Calculated properties

WC predicts that Bi₃Hg (space group I4/mmm) has a calculated energy band gap of 0.0 eV.

r²SCAN gives cubic TiCaO₃ a volume per atom of 11 Å³ per atom. Experimentally, TiCaO3 (Pnma) has a volume of 11.17 Å³/atom (298 K, diffraction).

r2SCAN+D3(BJ) gives BiCuSeCl₂ (space group Cmcm) ((001) in-plane biaxial strain of +1.6%) a calculated energy band gap of 0.9 eV. Measurements on unstrained BiCuSeCl2 (Pnma) find a band gap of 1.33 eV (powder, 300 K, diffuse reflectance).

PW91 gives a sheet of Sb2Te3 an ionization potential (IP) of 5.0 eV.

r2SCAN+rVV10 gives Ir₃PtGe₂Si₂ (space group Amm2) a density of states within about 0.2 eV of the Fermi energy of 0.479 states/eV per atom.

GGA-PBE gives Zn₂MgS₂Se (space group P3m1) ((0001) in-plane biaxial strain of +3%) a strain energy per atom of 14.04 meV/atom and a mean in-plane stress (negative in compression) of 3.318 GPa.

DFT-LDA gives MoSeTe (space group P-6m2) an incompressibility of 51 GPa.

GGA-PBE predicts that SnPdAg₂ (space group P4/nmm) has a density of states within about 0.2 eV of the Fermi energy of 0.357 states/eV per atom.

HSE06@PBE gives ordered Ge₀.₇₅Si₀.₂₅O₂ (space group C2) (under uniaxial strain of +3% in the [100] direction, other dimensions fixed) a calculated direct band gap of 5.449 eV.

SevenNet-0 (machine-learned potential) predicts that Au3Sn2Cu2Al2 (space group P3m1) has a lowest optical-branch frequency at the BZ center (negative for an imaginary mode) of 22.25 cm⁻¹.

GGA-PBE gives IrPt₃Si₄ (space group Pm) a formation energy from the elements of -0.7 eV atom⁻¹.

r²SCAN predicts that GeO₂ (space group P6₂22) (at the lattice parameters of TiO₂) has a lowest optical-branch frequency at the BZ center (negative for an imaginary mode) of 103.2 cm⁻¹, an average high-frequency dielectric constant of 2.826, a n∞ (orientational average) of 1.681 and a signed birefringence (nε − nω) of 0.018. In experiments on unstrained GeO2 (P42/mnm), the electronic permittivity is 4.1 (in the basal plane). In experiments on unstrained GeO2 (crystalline, 4-coordinated Ge, P3121), the refractive index is 1.708 (at 589 nm, mean over crystal directions if anisotropic). In experiments on unstrained GeO2 (hexagonal, P3121), the size of the birefringence is 0.04.

rVV10 predicts that PbSnGe₂Se₄ (space group Pm) ((001) in-plane biaxial strain of +1.5%) has a maximum first-shell Se–neighbour separation r_max of 3.517 Å and an εzz (z normal to the (001) plane) of -0.809 %.

GGA-PBEsol predicts that TlFe₃Te₃ (space group P6₃/m) (under uniaxial strain of +2% in the [0001] direction) has a density of states within about 0.4 eV of the Fermi energy of 0.646 states/eV per atom, a near-EF spin polarization of 35.36 %, a maximum site-projected spin moment of 2.080 Bohr magnetons, a strain energy per atom of 2.054 meV/atom and a uniaxial stress (+ tensile, − compressive) of 1.632 GPa.

SevenNet-0 (machine-learned potential) gives Al₃CuLa (space group I4mm) a lowest optical-branch frequency at the BZ center (negative for an imaginary mode) of 83.73 cm⁻¹.

GGA-PBE predicts that Cu3Au-type Ir₃Zr ((001) in-plane biaxial strain of -0.5%) has a density of states within about 0.2 eV of the Fermi energy of 0.702 states/eV per atom, a mean carrier speed at the Fermi energy of 5.034 10⁵ m/s, a strain energy per atom of 1.015 meV/atom and a mean in-plane stress (negative in compression) of -2.015 GPa.

GGA-PBEsol gives B2 PdMg a formation energy from the elements of -0.7 eV atom⁻¹.

GGA-PBEsol gives Nb₄C₃ (space group R3̄m) (under uniaxial strain of -1.5% in the [112̄0] direction, other dimensions fixed) an average nearest-neighbor distance ⟨dNN⟩ of 2.168 Å, a distance from niobium to the closest atom in its first coordination shell of 2.137 Å and a maximum first-shell Nb–neighbour separation r_max of 2.229 Å.

GGA-PBE predicts that wittichenite (BiCu₃S₃) ((100) in-plane biaxial strain of -1.2%) has a lattice parameter a of 6.966 Å, a lattice parameter b of 7.628 Å, a unit-cell parameter c of 10.28 Å, a ρ of 6.028 g cm⁻³, an average nearest-neighbor distance ⟨dNN⟩ of 2.307 Å and a distance from sulfur to the closest atom in its first coordination shell of 2.242 Å. When BiCu3S3 (P212121) is measured, a = 6.716, b = 7.723, c = 10.395 Å (diffraction, on the paper's own axes). When unstrained BiCu3S3 (wittichenite, P212121) is measured, the density is 6.19 g/cm³.

SevenNet-l3i5 (machine-learned potential) gives WMoN2 (space group Pmc21) (-1.5% biaxial strain in the (100) plane) a strain energy per atom of 8.446 meV/atom and a mean in-plane stress (negative in compression) of -8.534 GPa.

r²SCAN gives AlNa₃P₂ (space group C2/c) ((001) in-plane biaxial strain of -4.5%, no out-of-plane cell relaxation) a hole conductivity effective mass (directional harmonic mean) of 1.449 mₑ and a mean in-plane stress (negative in compression) of -3.818 GPa.

PBE+D3(BJ) gives BaCl₂ (space group P6̄2m) a formation energy from the elements of -2.8 eV atom⁻¹. When BaCl2 (Pnma) is measured, the formation enthalpy is -860 kJ/mol (standard enthalpy, from Born-Haber cycle data).

r²SCAN gives V3Fe3Co2 (space group P-4m2) (+1% biaxial strain in the (001) plane) (remark: doubtful) a density of states within about 0.2 eV of the Fermi energy of 0.369 states/eV per atom, a near-EF spin polarization of 36.06 % and a maximum site-projected spin moment of 2.785 Bohr magnetons.

GGA-PBEsol predicts that Zn₂MgO₃ (space group Cmc2₁) ((001) in-plane biaxial strain of +3%) (remark: doubtful: the differences between the cells may be largely numerical noise or rounding) has an electron effective mass m* of 0.23 mₑ.